With r²SCAN+rVV10, we obtain for a sheet of MnS2O6F2 (P-3) (3 layers) an electron affinity χ of 2.30 eV.
Calculations on the (110) face of CrCo5Al4 (No. 123) (4.0-Å-thick slab) with PBEsol yield a magnetic moment per atom of 0.07 μB per atom.
Calculations on a neutral W-on-Rh antisite defect (W_Rh) (site 1 of 2) in MgWRh6 (No. 123) (pure-element reservoirs, 32-atom supercell) with OFR2 (remark: doubtful: it includes the strain energy of another functional's geometry) yield an energy of formation of 0.64 eV.
Calculations on a neutral vacant Ga site (Vac_Ga) in In3GaP4 (No. 25) (calculated in a cell of 32 atoms) with r²SCAN yield an average nearest-neighbor outward relaxation at the defect site of -0.021 angstrom and a greatest distance moved by any host atom of 0.095 angstrom.
Calculations on the (101) face of Sr4Ca3 (No. 139) (9.1-Å-thick slab) with r²SCAN yield a calculated energy band gap of 0.00 eV.
Calculations on Au2Ag7Sn3 (No. 38) with PBEsol (remark: doubtful) yield an electronic density of states near the Fermi level (within about 0.4 eV) of 0.314 states/eV per atom.
With HSEsol, we obtain for Mg5Hf3 (No. 123) an electronic density of states near the Fermi level (within about 0.2 eV) of 0.495 states/eV per atom.
Calculations on Ga2Al3BN6 (R3) with r²SCAN yield a unit cell dimension a of 5.272 angstrom and a c lattice constant of 14.73 angstrom.
Calculations on HfAg5 (No. 123) with SevenNet-0 (machine-learned potential) yield an incompressibility of 90 GPa.
Calculations on the (110) surface of Hf6N5 (C2/m) (13.7 Å film) with SOGGA (remark: doubtful: it includes the strain energy of another functional's geometry) yield a surface energy of 2.65 J m-2.
With DD-RSH-CAM, we obtain for InGaN2 (Pc) a calculated largest Eg near the Fermi energy of 1.793 eV and a calculated E_gap (HOMO-LUMO) of 1.793 eV. Experiment gives In0.5Ga0.5N (alloy, wurtzite, P63mc) a band gap of 1.75 eV (film, 295 K, optical absorption).
With vdW-DF2, we obtain for the (100) face of ScMnGe (No. 129) (9.5-Å-thick slab) a work function of 3.65 eV.
With r²SCAN, we obtain for the (100) face of Ti6RuFe (No. 139) (6.3-Å-thick slab) an electronic density of states near the Fermi level (within about 0.2 eV) of 1.065 states/eV per atom.
Calculations on SrMnNiAs2 (I-4m2) with r²SCAN yield a unit cell dimension a of 4.017 angstrom and a c lattice constant of 12.28 angstrom.
With r²SCAN, we obtain for a neutral vacant Au site (Vac_Au) (site 1 of 5) in Au12Ag3Zn (No. 123) (calculated in a cell of 32 atoms) an average nearest-neighbor outward relaxation at the defect site of -0.033 angstrom and a greatest distance moved by any host atom of 0.051 angstrom.
Calculations on Ca substituting for Nb in NbRh3 (Pm-3m) (12.5% Ca) with HISS yield an electronic density of states near the Fermi level (within about 0.4 eV) of 0.360 states/eV per atom.
Calculations on Zn2Ge2PAs3 (C2) with optB88-vdW yield a calculated largest Eg near the Fermi energy of 0.397 eV and a calculated E_gap (HOMO-LUMO) of 0.397 eV.
With MACE-MPA-0 (machine-learned potential), we obtain for Pt4PdNi5 (No. 123) a C44 of 115.1 GPa, a Poisson's ratio (Hill) of 0.328, a longitudinal wave velocity of the polycrystalline aggregate of 4.707 km/s, a shear sound speed (polycrystalline) of 2.383 km/s and an elastic Debye temperature θD of 335.1 K.
With r²SCAN, we obtain for the (010) face of SrAg2GeS4 (No. 31) (13.0-Å-thick slab) a calculated lowest direct band-gap energy E_dir of 2.122 eV.
With HSE06, we obtain for the (010) face of monoclinic Pt3Si (7.8-Å-thick slab) (remark: doubtful: it includes the strain energy of another functional's geometry) a surface energy of 1.84 J m-2.
With r²SCAN, we obtain for the (010) face of InSbTe4 (No. 12) (8.6-Å-thick slab) a work function of 4.98 eV.
With PBEsol, we obtain for the (001) face of ErTiGe (No. 129) (7.6-Å-thick slab) a surface energy of 0.69 J m-2.
Calculations on Ti replacing Al (Ti_Al) (next to 8 Al and 3 Mn) in γ2-Mn5Al8 (No. 160) (sublattice concentration 1/16) with r²SCAN (remark: doubtful) yield a unit cell dimension a of 12.79 angstrom, a c lattice constant of 7.929 angstrom, a mean dopant–neighbour distance over the 11 closest atoms of 2.780 angstrom and a ΔV/V (per-atom volumes) of 1.348 %.
With optPBE-vdW, we obtain for a neutral Sn-on-Au antisite (site 2 of 3) in Y6Au5Sn (Cmmm) (36-atom cell) an electronic density of states near the Fermi level (within about 0.4 eV) of 0.790 states/eV per atom.